Computed values

Calculations on the (11-20) face of magnesium zinc oxide (MgZn2O3) (P3m1) (t_film = 9.8 Å) with PBE+D3(BJ) (remark: doubtful: it includes the strain energy of another functional's geometry) yield a surface energy γ of 1.31 J/m2.
Calculations on HfZrGe2O8 (Cm) with r²SCAN (remark: doubtful) yield a harmonic mean of the directional hole effective masses of 2.479 m_0.
Calculations on the (010) face of MoSi2C3 (Imm2) (t_film = 9.7 Å) with LDA (remark: doubtful: it includes the strain energy of another functional's geometry) yield a surface energy γ of 1.72 J/m2.
With PBE, we obtain for arsenic replacing silicon (AsSi) (site 9 of 9) in GeSi9 (R3m) (site fraction 1/36) a calculated energy separation between the highest filled and lowest empty states of 0.000 eV.
Calculations on the (010) face of HFeSe2 (Pnnm) (t_film = 5.9 Å) with vdW-DF-C09 yield a magnetic moment per atom of 0.60 μB/atom.
Calculations on iridium platinum oxide (IrPtO4) (Cmmm) with PBE yield a unit-cell edge length a of 6.435 Å, a lattice constant b of 6.467 Å, a c-axis lattice parameter of 3.206 Å, a density of 11.23 g/cc, an average nearest-neighbor distance of 1.990 Å and an average distance from Ir to its 6 nearest neighbors of 2.000 Å.
With MACE-MPA-0 (machine-learned potential), we obtain for Sn5SiGe6 (P3m1) a polycrystalline shear modulus in the Voigt-Reuss-Hill approximation of 22.93 GPa, a VRH-averaged elastic modulus E of 60.02 GPa, a single-crystal elastic constant C11 of 78.64 GPa, a single-crystal elastic constant C12 of 38.94 GPa, a single-crystal elastic constant C13 of 32.19 GPa and a single-crystal elastic constant C33 of 109.5 GPa.
Calculations on sederholmite (NiSe) with PBEsol yield a volume per atom of 14.7 Å3/atom. As measured, it has a volume of 15.51 Å³/atom (diffraction).
Calculations on manganese titanium oxide (MnTi2O4) (Fd-3m) with PBEsol yield a unit-cell edge length a of 8.465 Å, a density of 4.701 g/cc, an average nearest-neighbor distance of 1.993 Å and an average distance from Mn to its 4 nearest neighbors of 1.975 Å. Measurements on it find a = 8.6 Å (spinel, powder) and a density of 4.37 g/cm³ (spinel, pycnometry).
Calculations on CuScAsCl (R3m) with PBE+D3(BJ) yield a magnetic moment per atom of 0.13 μB/atom.
Calculations on gallium replacing germanium (GaGe) (next to 3 Ge and 1 Si) in Ge5SiC2 (P3m1) (site fraction 1/20) with PET-OMAD-S (machine-learned potential) yield an energy of substitution of -0.14 eV.
With PBE, we obtain for the (110) face of L10 FePd (t_film = 7.7 Å) an E_vac − E_F of 4.54 eV.